Formula; Space group; Case; Method; Remark; Result; experimental value
Rh₃Ti; Pm3̄m, cubic; keeping the HfRh₃ lattice; DFT (PBEsol); -; "average nearest-neighbor distance 2.750 Å; average of the 12 shortest interatomic distances from the Ti site 2.750 Å"; -
PtNi3SiGe3; Pm; -; SevenNet-l3i5 (machine-learned potential); -; "isotropic shear modulus μ (Hill approximation) 40.28 GPa; Young's modulus (Voigt–Reuss–Hill average) 110.8 GPa"; -
MgZnSSe; P3m1; +1.6% uniaxial strain along [0001], other dimensions held; DFT (PBEsol); -; "wavenumber of the lowest-lying optical phonon at the Brillouin zone centre (negative if imaginary) 40.95 1/cm; direction-averaged optical dielectric constant 5.501; n∞ (orientational average) 2.345"; -
TiCo6Ge3Si3; P6mm; -; rSCAN; -; calculated energy band gap 0.00 eV; -
SnTiBa₂O₆; P4/mmm, tetragonal; at 5 GPa; DFT (PBEsol); -; calculated smallest valence-to-conduction band gap at the same k-point 2.155 eV; -
CoPtMn₂; C2/m, monoclinic; at 7.5 GPa; DFT (LDA); -; volume per atom 11.0 Å³/atom; -
ScTeCl; -; 2D form, +2% in-plane biaxial strain; DFT (PBEsol); -; "strain-induced change in total energy 5.252 meV atom⁻¹; average in-plane stress (tensile positive) 0.975 N/m"; -
Nb₂MgO₆; P4₂/mnm, tetragonal; (001)-plane biaxial strain: -0.5%; MACE-MPA-0 (machine-learned potential); -; "strain-induced change in total energy 0.521 meV atom⁻¹; average of the two in-plane principal stresses (tension taken as positive) -1.411 GPa"; -
Ti₃GeO₈; Pm, monoclinic; uniaxial strain ∥ [010]: +2%, transverse dimensions constant; DFT (PBEsol); -; "mh* (harmonic average over directions) 2.462 mₑ; strain-induced change in total energy 3.096 meV atom⁻¹; uniaxial stress (+ tensile, − compressive) 3.528 GPa"; -
SnZn₂O₄; Pbam, orthorhombic; (001)-plane biaxial strain: -0.5%; rigid-ion Morse (force field); -; "strain-induced change in total energy 0.528 meV atom⁻¹; average of the two in-plane principal stresses (tension taken as positive) -1.498 GPa"; -
Sr2ZrTiO6; Amm2; -; SevenNet-0+D3(BJ) (machine-learned potential); -; wavenumber of the lowest-lying optical phonon at the Brillouin zone centre (negative if imaginary) 62.73 1/cm; -
NbTiGeSi₃; C222, orthorhombic; -; DFT (PBE); -; calculated energy band gap 0.00 eV; -
layered perovskite Sr2RuO4; I4/mmm; +1.6% biaxial strain in the (001) plane; vdW-DF-C09; -; "DOS near EF (about ±0.2 eV) 0.586 states/eV per atom; maximum local spin moment 0.004 μ_B"; -
L10 IrV; -; (001) biaxial strain, ε∥ = +1.5%, ε⊥ = 0; DFT (PBE); without LO-TO splitting; highest Γ-point phonon frequency 207 1/cm; -
AlGa₂As₃; Imm2, orthorhombic; uniaxial [010] strain of +2%; B3LYP; -; calculated smallest valence-to-conduction band gap at the same k-point 1.868 eV; -
tetragonal BaTiO3; P4mm; at 2.5 GPa; MS2; -; calculated energy band gap 2.12 eV; BaTiO3 (perovskite, P4mm) at ambient pressure: band gap 3.3 eV (approximate)
MoWS₄; P6̄m2, hexagonal; (0001)-plane biaxial strain: +1.5%; DFT (LDA); -; volume per atom 17.4 Å³/atom; -
CaCu2ZrS4; Pc; +3.6% biaxial strain in the (100) plane; DFT (PBEsol); -; "maximum first-shell bond length around zirconium 3.082 Å; out-of-plane strain ε⊥ for the (100) orientation -3.420 %"; -
LaLu2SbO6; R32; -; SevenNet-0 (machine-learned potential); without LO-TO splitting; highest Γ-point phonon frequency 619 1/cm; -
Al₄Ni₄CoMn; P4mm, tetragonal; (001) biaxial strain, ε∥ = +3%, ε⊥ = 0; DFT (PBE); -; "DOS near EF (about ±0.2 eV) 0.529 states/eV per atom; spin polarization ratio near the Fermi energy -4.08 %; maximum local spin moment 3.365 μ_B; strain-induced change in total energy 21.56 meV atom⁻¹; average of the two in-plane principal stresses (tension taken as positive) 8.828 GPa"; -
Ti₃Cu₂TeP₆O₂₄; R3, rhombohedral; (0001)-plane biaxial strain: +3%; DFT (r2SCAN); -; out-of-plane strain ε⊥ for the (0001) orientation -3.146 %; -
IrRu; P6̄m2, hexagonal; (101̄0)-plane biaxial strain: +0.5%; PET-OMat-S (machine-learned potential); -; volume per atom 14.2 Å³/atom; -
NiCl2; -; sheet; PW91+U; without LO-TO splitting; highest Γ-point phonon frequency 289 1/cm; -
TaVO5; I4mm; at 5 GPa; DFT (PBEsol); -; volume per atom 16.4 Å³/atom; TaVO5 (Pnma) at ambient pressure: volume 16.19 Å³/atom (diffraction)